Tl3AsS3 (space group R3m) / WC / calculated band gap 0.71 eV
Mn₂IrPd (space group #12) / MACE-MPA-0 (machine-learned potential) / bulk modulus 119 GPa
ordered ZnS₀.₇₅Se₀.₂₅ (space group #156), (0001) plane strained biaxially by +1.5% / PET-OMAD-S (machine-learned potential) / energy relative to the unstrained cell 4.025 meV/atom / mean in-plane stress, positive in tension 2.110 GPa
Gd2CoTiO6 (space group Fm-3m) / r2SCAN / magnetic moment 1.47 μB/atom
Fe₃Au₃O₈ (space group #155) / PBEsol / density of states within about 0.4 eV of the Fermi level 0.549 states/eV per atom / spin polarisation near the Fermi level -55.78 % / largest spin moment on one atom 2.439 μB
Al3BAs4 (space group P-43m) / PBE (remark: without LO-TO splitting) / highest zone-center phonon 509 cm-1
W₃NbGeSi₇ (space group #107) / PET-OMAD-S (machine-learned potential) / bulk modulus 198 GPa
GaAl₂PAs₂ (space group #119), (001) plane strained biaxially by +3% / PBE / energy relative to the unstrained cell 13.42 meV/atom / mean in-plane stress, positive in tension 3.100 GPa
Ti3Ta5C4 (space group P3m1) / PET-OMat-S (machine-learned potential) / volume 13.5 Å³/atom
Li₂Ni₂CS (space group #99) / MACE-MPA-0 (machine-learned potential) / shear modulus (Hill average) 28.91 GPa / Young's modulus (Hill average) 76.68 GPa / elastic constant C11 206.0 GPa / elastic constant C12 45.04 GPa / elastic constant C13 27.15 GPa / elastic constant C33 97.80 GPa
rock salt indium(III) nitride (space group #225) / r2SCAN / volume 12.7 Å³/atom [experiment: InN (P63mc): volume 15.39 Å³/atom (diffraction)]
In₂Ga₃NAs₄ (space group #160) / SevenNet-l3i5+D3(BJ) (machine-learned potential) / elastic constant C44 17.87 GPa / Poisson's ratio (Hill average) 0.333 / Vickers hardness (empirical estimate) 3.355 GPa / longitudinal speed of sound in a polycrystal 3.998 km/s / transverse speed of sound in a polycrystal 1.999 km/s / elastic Debye temperature 236.6 K
ordered Mg₀.₅Zn₀.₅O (space group #166) / PBE / static dielectric constant 18.2
Hf2PtNiGe2 (space group P-4m2) / SevenNet-l3i5+D3(BJ) (machine-learned potential) / lowest optical phonon at the zone centre (negative if imaginary) 88.46 cm⁻¹
AgAl3 (space group Pm-3m) / PBE+D3(BJ) (remark: doubtful: it includes the strain energy of another functional's geometry) / energy relative to the P-1 structure 52.48 meV/atom
SiGe (space group Pmm2), +1.5% biaxial strain in the (001) plane / r2SCAN / lowest optical phonon at the zone centre (negative if imaginary) 79.30 cm⁻¹
KLiTa₂O₆ (space group #146), uniaxially strained by +3% along [0001] / PBEsol / energy relative to the unstrained cell 6.501 meV/atom / uniaxial stress, positive in tension 5.868 GPa
Ga4SeS3 (space group P3m1) / PBE+D3(BJ) / hole mass (harmonic mean over directions) 0.359 m_e
MgTi2O4 (space group Fd-3m), -2.4% biaxial strain in the (001) plane / PBE / density of states within about 0.4 eV of the Fermi level 0.566 states/eV per atom / energy relative to the unstrained cell 7.749 meV/atom / mean in-plane stress, positive in tension -4.894 GPa
Mn3Fe9Co4 (space group Pmmm), -0.75% uniaxial strain along [001] / PBE / longest distance from Co to its first shell of neighbours 2.459 Å / mean transverse strain 0.275 %
Pd3Ni3GeSi2 (space group P-6) / RPBE / density of states within about 0.2 eV of the Fermi level 0.245 states/eV per atom
InGaO₃ (space group #12) / r2SCAN / volume 11.5 Å³/atom [experiment: InGaO3 (P63/mmc): volume 11.42 Å³/atom (diffraction)]
Sn2CdO3 (space group P4/nmm) / SevenNet-l3i5 (machine-learned potential) (remark: doubtful: it includes the strain energy of another functional's geometry) / formation energy -1.06 eV/atom
24R-silicon carbide (space group #160), (0001) plane strained biaxially by -2.4% / MEAM (force field) / energy relative to the unstrained cell 20.59 meV/atom / mean in-plane stress, positive in tension -13.43 GPa
β-tungsten disilicide, (101̄0) plane strained biaxially by +2.25% / r2SCAN / lattice constant c 6.760 Å / density 9.611 g/cm³ / mean distance to the nearest neighbour 2.598 Å / shortest distance from W to its first shell of neighbours 2.607 Å / longest distance from W to its first shell of neighbours 2.708 Å / strain normal to the (10-10) plane -1.000 % [experiment: unstrained WSi2 (CrSi2 type (C40), P6222): density 10.12 g/cm³ (X-ray density); unstrained WSi2 (hexagonal, P6222): a = 4.614, c = 6.414 Å]
Ba₄PbSn₅O₁₅ (space group #123) / WC (remark: doubtful: the gap is so narrow that the bands may be inverted) / electron effective mass 0.13 m_e
AuNiSe2 (space group Amm2), at 3 GPa / PBEsol / density of states within about 0.4 eV of the Fermi level 0.698 states/eV per atom
TiMoSeS (space group #156), +1.5% [112̄0] uniaxial strain, lateral dimensions fixed / PBEsol / density of states within about 0.2 eV of the Fermi level 0.721 states/eV per atom / mean Fermi velocity 3.690 10⁵ m/s / energy relative to the unstrained cell 2.328 meV/atom / uniaxial stress, positive in tension 3.437 GPa
rutile-type iridium dioxide, (001) plane strained biaxially by -0.75% / LDA / volume 10.1 Å³/atom [experiment: unstrained IrO2 (P42/mnm): volume 10.68 Å³/atom (diffraction)]
InAl6N5As2 (space group Imm2) / PET-MAD-S 1.6 (machine-learned potential) (remark: without LO-TO splitting) / highest zone-center phonon 731 cm-1
NaMg₁₄Nb (space group #187), (112̄0) plane strained biaxially by +1.5% / PBE / density of states within about 0.4 eV of the Fermi level 0.543 states/eV per atom
Ga₅Al₅C₆N₂ (space group #156) / PBEsol / lattice constant a 3.306 Å / lattice constant c 22.25 Å / density 4.602 g/cm³ / mean distance to the nearest neighbour 1.946 Å / shortest distance from C to its first shell of neighbours 1.889 Å / longest distance from C to its first shell of neighbours 2.228 Å